Computed values

SrZnF4 in Cmc21; r2SCAN shifted to the HSE06 gap; refractive index at long wavelengths: 1.48; electronic permittivity: 2.19; refractive index at 589 nm: 1.49; birefringence at long wavelengths: 0.016; birefringence at 589 nm: 0.016; Abbe number: 98; vs measured: SrZnF4 (I41/a): refractive index 1.455 (at 589 nm, mean index of uniaxial crystal)
monoclinic Ga2Se3; r2SCAN shifted to the HSE06 gap; refractive index at long wavelengths: 2.62; electronic permittivity: 6.86; refractive index at 589 nm: 2.90; birefringence at long wavelengths: 0.021; birefringence at 589 nm: 0.152; onset of direct absorption at 1 per μm: 2.26 eV; vs measured: Ga2Se3 (F-43m): refractive index 2.7 (Wemple-DiDomenico fit to the index from reflectance below the gap); Ga2Se3 (phase not stated): electronic permittivity 8.9